DFT results

D03 AlCu3, under biaxial strain of +1.5% in the (110) plane by r2SCAN+D3(BJ) -> average DOS within approximately ±0.2 eV of the Fermi level 0.257 states/eV per atom, average band velocity magnitude at EF 12.21 10⁵ m/s
Cd3HgS4 (R3m), +2% biaxial strain in the (11-20) plane by DFT (PBEsol) -> mean atomic volume 25.5 Å^3/atom
ZnN4H8Cl2 (C2/m) by PET-OMat-S+D3(BJ) (machine-learned potential) -> mean atomic volume 9.4 Å^3/atom [measured: volume = 9.44 Å³/atom (diffraction)]
AuNiS2 (P2/c) by PET-OMat-S (machine-learned potential) -> minimum optical phonon frequency ω_min at the Γ point (imaginary modes negative) 42.88 cm^-1